## Ni3Al2 in P4/mmm
DFT (r2SCAN) results
reflectivity at 450 nm: 45 %
reflectivity at 550 nm: 48 %
reflectivity at 633 nm: 54 %
reflectivity at 650 nm: 55 %

## Gd2S3-type Y2O3 in Pnma
DFT (r2SCAN) results
rigidity modulus: 74.4 GPa
E: 193 GPa
negative ratio of transverse to axial strain: 0.29
crystallographic density Dx: 5.86 g/cm³
hydrostatic bulk modulus: 153 GPa
elastic anisotropy index Aᵁ: 0.42
expt.: Y2O3 (Ia-3): shear modulus = 65 GPa, Poisson's ratio = 0.3 (polycrystal, 99.99% dense, ultrasonic pulse-echo), bulk modulus = 145 GPa; Y2O3 (bcc, Ia-3): density = 5.03 g/cm³; Y2O3 (cubic, Ia-3): Young's modulus = 173 GPa

## LaMgAuP2 in P3m1
hybrid DFT (HSE06) results
theoretical direct gap Eg^dir: 1.52 eV
theoretical fundamental gap including spin–orbit effects: 0.81 eV
theoretical SOC-corrected minimum direct gap: 1.48 eV

## NiGe4 in P4/mmm
r2SCAN+rVV10 results
real relative permittivity (n² − k²) at 633 nm: -8.8
imaginary relative permittivity (2nk) at 633 nm: 28